When Pt2Pd2GeSi3 in Pm (biaxial ε∥ = -1%, (001) plane) is calculated with GGA-PBE, the volume is 15.5 Å3/atom.
When Er3Ni20C6 in Fm-3m is calculated with GGA-PBE, the volume is 10.4 Å3/atom.
We ran MACE-MPA-0 (machine-learned potential) on Co5Cu in P-3m1 (biaxial ε∥ = -1.6%, (0001) plane) and found that its volume is 10.8 Å3/atom.
We ran r2SCAN+D3(BJ)-ATM on ScIn2AlN4 in Fmmm and found that its volume is 11.2 Å3/atom.
We ran LDA on In3B5N8 in Pmm2 and found that its volume is 10.8 Å3/atom.
When hcp Ru in P63/mmc (at 2 GPa) is calculated with PET-OMAD-S (machine-learned potential), the volume is 13.2 Å3/atom. Experimentally, Ru (P63/mmc) at ambient pressure has a volume of 13.57 Å³/atom (diffraction).
When ZrSi3O8 in Pm is calculated with GGA-PBE, the volume is 14.3 Å3/atom.
When SiGeO4 in P-421m is calculated with MACE-MPA-0+D3(BJ) (machine-learned potential), the volume is 8.7 Å3/atom.
We ran GGA-PBE on BaSb2 in C2/m and found that its volume is 37.1 Å3/atom. As measured, BaSb2 (P21/m) has a volume of 34.73 Å³/atom (293 K, diffraction).
We ran PBE+D3(BJ) on Al3In in I4/mmm and found that its volume is 18.5 Å3/atom.
We ran MACE-MPA-0 (machine-learned potential) on InScO3 in R3m and found that its volume is 14.3 Å3/atom.
When Ga3AlP2As2 in Cm (+0.75% [001] uniaxial strain) is calculated with PBE+D3(BJ), the volume is 21.9 Å3/atom.